Simulation summary

Q: What does PBE+D3(BJ) give for CdSnPAs in R3m (remark: doubtful)?
A: The density of states within about 0.2 eV of the Fermi level is 0.080 states/eV per atom.

Q: What does DFT (PBEsol) give for θ-tantalum nitride in P-6m2?
A: The density of states within about 0.2 eV of the Fermi level is 0.036 states/eV per atom, the shear modulus (Hill average) is 256.7 GPa, the Young's modulus (Hill average) is 624.2 GPa, the elastic constant C11 is 677.7 GPa, the elastic constant C12 is 220.5 GPa and the elastic constant C13 is 159.4 GPa.
Experimentally, TaN (ε, P-62m) has a Young's modulus of 575.65 GPa (293 K).

Q: What does DFT (PBEsol) give for Zr2N2O in Pm?
A: The lattice constant a is 8.380 Å, the lattice constant b is 3.113 Å, the lattice constant c is 8.475 Å, the density is 6.804 g/cm³, the mean distance to the nearest neighbour is 2.200 Å and the β of the conventional cell is 90.46 °.

Task: estimate the GFN1-xTB (tight binding) result for PbGe11 (lead germanide) in P3m1.
Answer: volume 25.5 Å³/atom

Q: What does DFT (PBEsol) give for CaPbTi2O6 (calcium lead titanium oxide) in Pmm2 (remark: doubtful: it includes the strain energy of another functional's geometry)?
A: The formation energy is -2.76 eV/atom.

Q: What does r2SCAN meta-GGA give for SnHfSi2O8 in Imm2 ((001) plane strained biaxially by +1.6%)?
A: The volume is 10.3 Å³/atom.

Q: What does DFT (PBE) give for the Co-Ni-Al compound CoNiAl2 in P4/mmm ((110) plane strained biaxially by -1.2%)?
A: The calculated band gap is 0.00 eV.

Q: What does rSCAN give for pyrite-type cadmium peroxide?
A: The formation energy is -0.70 eV/atom.

Task: estimate the DFT (PBEsol) result for MnFeAs in P4/nmm (+1.5% biaxial strain in the (001) plane, other dimensions held).
Answer: density of states within about 0.4 eV of the Fermi level 0.745 states/eV per atom, largest spin moment on one atom 3.096 μB, energy relative to the unstrained cell 5.578 meV/atom and mean in-plane stress, positive in tension 4.205 GPa
Measurements on unstrained MnFeAs (P4/nmm) find an ordered moment of 3.6 μB (for Mn, neutron diffraction).

Task: estimate the r2SCAN meta-GGA result for CdSnGe2O7 in C2 (uniaxial strain ε = +2% along [100]).
Answer: hole mass (harmonic mean over directions) 2.457 m_e, energy relative to the unstrained cell 2.168 meV/atom and uniaxial stress, positive in tension 2.848 GPa

Task: estimate the PET-OMat-S (machine-learned potential) result for manganese(II) oxide in R-3m (-3% biaxial strain parallel to (0001), zero out-of-plane strain) (remark: doubtful).
Answer: energy relative to the unstrained cell 23.00 meV/atom and mean in-plane stress, positive in tension -11.54 GPa

Q: What does DFT (PBEsol) give for TiSnS4 (titanium tin sulfide) in Imma?
A: The volume is 21.2 Å³/atom.

Task: estimate the optB88-vdW result for W2MoS3Se3 in Cm ((001) plane strained biaxially by +1.6%).
Answer: calculated band gap 1.02 eV

Q: What does GLLB-SC give for cesium hexafluorohafnate in P-3m1?
A: The electron effective mass is 1.20 m_e.

Q: What does DFT (PBEsol) give for Sr2BiNbO6 (strontium bismuth niobium oxide) in I4/m (at 7.5 gigapascals)?
A: The volume is 13.9 Å³/atom.

Q: What does r2SCAN meta-GGA give for GeSiO4 in P321 (at 3 gigapascals)?
A: The electron effective mass is 0.55 m_e.

Q: What does DFT (PBEsol) give for SnWO5 (tin tungsten oxide) in Pm (uniaxial strain ε = +1.2% along [001])?
A: The volume is 13.8 Å³/atom.

Task: estimate the DFT (PBEsol) result for cubic perovskite potassium lead tribromide.
Answer: density 4.010 g/cm³, mean distance to the nearest neighbour 3.173 Å, lattice constant a 5.860 Å and mean distance from the K site to its 12 nearest neighbours 4.144 Å

Task: estimate the revPBE result for LiAlCo4Se8 (lithium aluminum cobalt selenide) in F-43m.
Answer: volume 19.5 Å³/atom

Q: What does DFT-LDA give for boron arsenide in Fmm2?
A: The volume is 18.2 Å³/atom.
In experiments on BAs (F-43m), the volume is 13.63 Å³/atom (diffraction).

Task: estimate the PET-OMat-S (machine-learned potential) result for the Pt-Fe-Ni compound PtFeNi6 in Fm-3m ((001) plane strained biaxially by +0.75%).
Answer: energy relative to the unstrained cell 0.972 meV/atom and mean in-plane stress, positive in tension 1.764 GPa

Task: estimate the HSE06@PBE result for Zn4SSe2Te in P3m1 (+2.4% biaxial strain parallel to (0001), zero out-of-plane strain).
Answer: calculated smallest direct gap 1.159 eV

Task: estimate the DFT (PBEsol) result for Zn2AgBiO4 (zinc silver bismuth oxide) in Pmc2_1.
Answer: lattice constant a 3.061 Å, lattice constant b 11.44 Å, lattice constant c 6.164 Å, density 7.870 g/cm³, mean distance to the nearest neighbour 2.051 Å and shortest distance from O to its first shell of neighbours 2.014 Å

Task: estimate the PBE+D3(BJ) result for rutile SnO2 in P42/mnm (+2% biaxial strain in the (001) plane).
Answer: lowest optical phonon at the zone centre (negative if imaginary) 93.41 cm⁻¹